| formula | symmetry | system | functional | bulk modulus K [GPa] | lab value |
|---|---|---|---|---|---|
| SnGe | F-43m | - | AM05 | 51 | - |
| Cs2NaYCl6 | Fm-3m | - | PET-MAD-S 1.6 (machine-learned potential) | 21 | - |
| N4Sn3 | #159 | - | PBEsol | 118 | N4Sn3 (Fd-3m): bulk modulus 158 GPa (powder, high-pressure X-ray diffraction in argon) |
| CGe7 | #156 | - | PET-MAD-S 1.6 (machine-learned potential) | 77 | - |
| Ga4P2AsSb | Cm | - | GFN1-xTB (tight binding) | 62 | - |
| GaInN2 | #123 | lattice fixed to that of ScInN2 | PET-OMat-S (machine-learned potential) | 130 | - |
| Ge4TiV | #22 | - | PET-MAD-S 1.6 (machine-learned potential) | 122 | - |
| Co2FePd | #123 | - | PET-OMat-S (machine-learned potential) | 169 | - |
| Cu2NiPt | #12 | - | SevenNet-0 (machine-learned potential) | 194 | - |
| BCaGeP | #129 | - | MACE-MPA-0 (machine-learned potential) | 56 | - |
| ScGa2N3 | P3m1 | - | LDA | 181 | - |
| K4O4Sn | #215 | - | PBEsol | 33 | - |